formula	space group	system	theory	remark	result	lab value
rorisite (CaFCl)	P4/nmm	-	DFT (PBEsol)	-	lowest zone-center optical phonon frequency (negative if imaginary) 139.9 cm^-1; average high-frequency dielectric constant 3.152; static refractive index n(0) averaged over directions 1.775; Δn (n$_e$ − n$_o$) -0.032	refractive index = 1.668 (at 589 nm, in the basal plane)
orthorhombic CaMn$_2$Ta$_2$O$_9$	No. 36	-	PBE+U	-	net spin moment 0.57 Bohr magnetons per atom	-
NbFeSb half-Heusler	-	-	DFT (PBEsol)	-	lattice constant a 5.892 angstrom; mass per unit volume 8.785 g/cc; average distance from each atom to its closest neighbor 2.551 angstrom; shortest Sb–neighbor distance in the first coordination shell 2.551 angstrom; longest Sb bond length in the first coordination shell 2.551 angstrom	a = 5.95 Å (half-Heusler)
cubic RbBr	No. 221	+2% biaxial strain in the (001) plane	DFT-LDA	-	static dielectric constant ε$_0$ 7.4	unstrained RbBr (phase not stated): static permittivity = 4.9 (single crystal, 293 K, at 1 kHz)
CuAu-ordered Ga2PAs	P-4m2	-	SevenNet-l3i5+D3(BJ) (machine-learned potential)	-	average volume per atom 21.3 Å^3/atom	-
rhombohedral Sc$_2$InAlO$_6$	No. 146	-	PBE0	-	calculated energy gap 6.23 eV	-
trigonal Hf$_2$S$_3$Se	No. 156	+1.12% shear strain between [0001] and [11-20]	DFT-LDA	-	calculated lowest direct band-gap energy E$_{dir}$ 1.230 eV	-
tetragonal PbCdS$_2$	No. 123	on the lattice of SnCdS2	DFT (PBEsol)	-	density of states within about 0.2 eV of the Fermi energy 0.141 states/eV per atom; arithmetic mean of the Voigt and Reuss shear moduli 33.84 GPa; isotropic Young's modulus in the Voigt–Reuss–Hill (VRH) scheme 89.59 GPa; C11 127.8 GPa; C12 90.35 GPa; C13 36.16 GPa	-
Al$_{2}$GaInO$_{6}$	#8	+0.5% biaxial strain parallel to (001)	MACE-MPA-0 (machine-learned potential)	-	average volume per atom 11.2 Å^3/atom	-
orthorhombic Cu$_3$Zn$_5$O$_8$	No. 38	-	MACE-MPA-0 (machine-learned potential)	-	average volume per atom 12.2 Å^3/atom	-
monoclinic MgZnO$_2$	No. 6	-2.25% biaxial strain in the (001) plane	HSE06@PBE	-	calculated energy gap 3.49 eV	Mg0.5Zn0.5O (alloy): band gap = 4.5 eV (film)
rhombohedral LiBiSn$_2$O$_6$	No. 146	at 2 GPa	DFT (PBEsol)	-	change in cell volume -1.645 %	-
rhombohedral MgCoO$_3$	No. 148	-	DFT (PBE)	-	average volume per atom 9.6 Å^3/atom	-
B2 NiAl	Pm-3m	+1% biaxial strain in the (001) plane, other dimensions held	DFT (PBE)	-	density of states within about 0.2 eV of the Fermi energy 0.433 states/eV per atom; avg. Fermi velocity v$_F$ 7.181 10⁵ m/s; energy difference ΔE with respect to the unstrained lattice 2.313 meV atom⁻¹; average in-plane stress (tensile positive) 3.171 GPa	-
trigonal HfSeTe	No. 156	-	DFT-LDA	-	C13 15.39 GPa; C33 57.49 GPa; C44 19.15 GPa; isotropic Poisson ratio (VRH) 0.215	-
tetragonal HfTiO$_4$	No. 119	+0.75% shear strain between [110] and [001]	DFT (PBE)	doubtful: the cells may differ in a second way, such as a distortion that only some of them made, so their differences needn't come from the stated change	lowest zone-center optical phonon frequency (negative if imaginary) 89.07 cm^-1; average high-frequency dielectric constant 5.118; static refractive index n(0) averaged over directions 2.262	HfTiO4 (orthorhombic, Pbcn): refractive index = 2.2 (film, at 550 nm, annealed, XPS Hf:Ti 0.38:0.62)